Within DFT (r2SCAN), Si$_2$As$_2$H$_7$ in P2$_1$/c is found to have an ε$_∞$ (r2SCAN) of 3.45.

1T-GeTe2 in P-3m1 was studied in r2SCAN+D4, where its heat of formation equals 0.1 eV per atom.

Within r2SCAN0, Sr4MgZnPt6F36 in P1 is found to have a heat of formation of -2.5 eV per atom.

Within DFT (r2SCAN), Li$_2$CdGeS$_4$ in I-4 is found to have a bulk modulus K of 42 GPa.

Within DFT (r2SCAN), Zr$_3$O$_2$ in P-3m1 is found to have a heat of formation of -2.1 eV per atom.

Within hybrid DFT (HSE06), monoclinic MnSb$_2$S$_4$ is found to have a calculated min. direct gap of 2.07 eV.

Within hybrid DFT (HSE06), YBiFeCrO$_6$ in Pc is found to have a maximum local magnetic moment of 4.00 μB, a saturation magnetization of 0.20 T and a ferromagnetic stabilization energy relative to the lowest competing magnetic order of -26 meV per magnetic atom.

Within r2SCAN+U, NiV$_2$O$_6$ in C2/c is found to have a modulus of rigidity of 36 GPa and an elastic modulus (E) of 93 GPa.

Within r2SCANh, Ni$_5$OF$_8$ in P-1 is found to have a calculated E$_{gap}$ of 3.7 eV.

Within DFT (r2SCAN), Lu$_{16}$Ti$_{15}$SbO$_{56}$ in R-3m is found to have a magnetization M of 0.0 Bohr magnetons per atom.

CsNaCa$_2$Re$_2$O$_{10}$ in P4/nmm was studied in DFT (PBEsol), where its bulk modulus K equals 39 GPa.

In the lab, AlAs (F-43m) shows a volume of 22.67 Å³/atom (diffraction). wurtzite AlAs in P6$_3$mc was studied in hybrid DFT (HSE06), where its cell volume per atom equals 23 Å3/atom.

Within r2SCAN+U+rVV10, the PbBiMn$_2$AlO$_8$ (100) surface in Cm is found to have a γ$_{surf}$ of 0.3 J m⁻².

Cs$_2$CeO$_3$ in Cmc2$_1$ was studied in hybrid DFT (HSE06), where its calculated min. direct gap equals 4.05 eV and its calculated band gap including spin-orbit coupling equals 3.92 eV.

The (100) surface of LiAlF4 in P21/c was studied in DFT (r2SCAN), where its γ$_{surf}$ equals 0.7 J m⁻².

Within DFT (r2SCAN), the (012) surface of GdYGa18B4N24 in P1 is found to have a γ$_{surf}$ of 1.3 J m⁻².

LiAs$_5$O$_{12}$ in Pm was studied in r2SCAN+rVV10, where its cell volume per atom equals 11 Å3/atom.

Within r2SCAN+U, TiV$_4$O$_{12}$ in P2$_1$3 is found to have a calculated min. direct gap of 2.06 eV.

LiInHfTeSe$_6$ in C2 was studied in r2SCAN+rVV10, where its ρ equals 5.94 g/cm³ and its E$_{coh}$ equals 3.79 eV per atom.

Within r2SCAN+rVV10, Cs$_3$Sc$_8$S$_{12}$ in P2/m is found to have a ρ of 3.52 g/cm³, an energy relative to competing phases of 29 meV per atom, an E$_{coh}$ of 5.27 eV per atom and a DOS at the Fermi level of 0.28 per eV per atom.

Within HSEsol, SrZn15SnGe15Sb32 in P-4 is found to have a magnetization M of 0.0 Bohr magnetons per atom.

Within DFT (r2SCAN), Zr$_3$NbMoMnGe$_3$ in P2$_1$2$_1$2$_1$ is found to have a maximum local magnetic moment of 3.45 μB, a saturation magnetization of 0.00 T, an absolute spin polarisation at the Fermi level of 0.00 % and a ferromagnetic stabilization energy relative to the lowest competing magnetic order of -24 meV per magnetic atom.

the Sr$_3$IrO$_6$ (112) surface in P2$_1$/c was studied in DFT (r2SCAN), where its γ$_{surf}$ equals 1.1 J m⁻².

Nd$_2$Ni$_8$B$_2$H in Cmm2 was studied in DFT (r2SCAN) (remark: 4f moments left out), where its magnetization M equals 0.0 Bohr magnetons per atom.

Within r2SCAN+rVV10, Ca$_3$CdZnAs$_2$S$_2$ in R-3m is found to have a ρ of 4.18 g/cm³, an energy relative to competing phases of 29 meV per atom and an E$_{coh}$ of 3.94 eV per atom.

Within DFT (r2SCAN), Si2AsH4 in R-3 is found to have an ε$_∞$ (r2SCAN) of 3.64.

Lu15W8MoO48 in P1 was studied in HSEsol (remark: the magnetic order is undecided), where its maximum local magnetic moment equals 1.56 μB and its saturation magnetization equals 0.04 T.

The (01-12) surface of Ba3W2O9 in R-3c was studied in DFT (r2SCAN), where its γ$_{surf}$ equals 0.5 J m⁻².

A neutral selenium vacancy defect (VSe) in Ba$_3$SnSi$_3$Se in Cc was studied in r2SCAN+rVV10, where its change in total cell magnetization due to one vacancy equals 0.86 μB.

Within r2SCAN+rVV10, Tl(IO$_3$)(SeO$_4$) in P1 is found to have a cell volume per atom of 14 Å3/atom.

A nitrogen atom occupying an oxygen lattice site (NO) in Cu$_2$Pa$_4$O$_{11}$ in C2/c was studied in the study of a defect (r2SCAN, against HSE06's band edges), where its defect formation energy at mid-gap under the most favorable growth conditions equals 2.99 eV.

Within DFT (r2SCAN), Al5Si18C20PN4 in Pm is found to have a heat of formation of -0.5 eV per atom.